Calculated properties

LaCdGa [P63/mmc]
functional: PBEsol
elastic constant C33: 59.11 GPa
elastic constant C44: 43.14 GPa
Poisson's ratio (Hill average): 0.253
longitudinal speed of sound in a polycrystal: 3.888 km/s
transverse speed of sound in a polycrystal: 2.236 km/s
elastic Debye temperature: 254.5 K

monoclinic Ga4Al3InAs6Sb2 [Cm], under uniaxial strain of +2.4% in the [100] direction
functional: r2SCANh
calculated smallest direct gap: 1.035 eV

trigonal Ge8SiC7 [P3m1]
functional: rev-vdW-DF2
density of states within about 0.4 eV of the Fermi level: 0.249 states/eV per atom

CoGe [P63/mmc], started as P63/mmc
functional: HSE06
remark: doubtful: it includes the strain energy of another functional's geometry
formation energy: 0.14 eV per atom

tetragonal Zr3Co2Cu [P4/mmm], biaxially strained by -0.5% in the (001) plane
functional: EAM (force field)
volume: 16.1 Å³ per atom

hexagonal K2NaP [P63/mmc]
functional: SevenNet-0 (machine-learned potential)
shear modulus (Hill average): 8.19 GPa
Young's modulus (Hill average): 21.46 GPa
elastic constant C11: 28.80 GPa
elastic constant C12: 14.41 GPa
elastic constant C13: 14.09 GPa
elastic constant C33: 26.16 GPa

hexagonal ThBi [P63/mmc]
functional: optB86b-vdW
elastic Debye temperature: 158.6 K

tetragonal LiAgGa2Se4 [I-4]
functional: PBEsol
volume: 23.6 Å³ per atom

cubic Ti7Co [Im-3m]
functional: r2SCAN+rVV10
formation energy: 0.08 eV per atom

BeHg2SSe2 [P3m1]
functional: PET-OMat-S (machine-learned potential)
remark: without LO-TO splitting
highest zone-center phonon frequency: 273 cm⁻¹

tetragonal perovskite SrHfO3, under uniaxial strain of -0.75% in the [110] direction
functional: LDA
calculated band gap: 3.96 eV
lab value: unstrained SrHfO3 (cubic perovskite, Pm-3m): band gap 6.1 eV

rhombohedral In5AsSb4 [R3m]
functional: PBEsol
volume: 33.4 Å³ per atom

triclinic Sb2S7 [P-1], biaxially strained by -2% in the (001) plane
functional: r2SCAN+D3(BJ)
calculated band gap: 1.28 eV

triclinic AuGaClBr3 [P1]
functional: PET-OMAD-S (machine-learned potential)
bulk modulus: 3 GPa

tetragonal FePd6Mn [P4/mmm]
functional: PBEsol
volume: 14.1 Å³ per atom

C5H12O4 [I-4]
functional: rVV10
volume: 7.3 Å³ per atom
lab value: volume 7.49 Å³/atom (15 K, diffraction)

cubic Al [Fm-3m]
functional: PBEsol
bulk modulus: 83 GPa
lab value: bulk modulus 77 GPa (polycrystal, rolled)

monoclinic TaW6 [C2/m]
functional: MACE-MPA-0 (machine-learned potential)
formation energy: -0.05 eV per atom

rhombohedral CrFe3S6 [R-3]
functional: PBEsol
net magnetic moment: 0.13 μB per atom

C28F14S2 [P-1]
functional: rVV10
remark: without LO-TO splitting
highest zone-center phonon frequency: 1622 cm⁻¹

orthorhombic Pd3Au3In2 [Pmmm], under uniaxial strain of -0.5% in the [001] direction
functional: r2SCAN
calculated band gap: 0.00 eV

trigonal TaSn3Se8 [P-3m1]
functional: r2SCAN+rVV10
density of states within about 0.4 eV of the Fermi level: 0.211 states/eV per atom

cubic ZrCu4Zn [F-43m]
functional: SCAN
density of states within about 0.2 eV of the Fermi level: 0.221 states/eV per atom

triclinic Cd2SnPbP3Sb [P1]
functional: MACE-MPA-0 (machine-learned potential)
volume: 29.3 Å³ per atom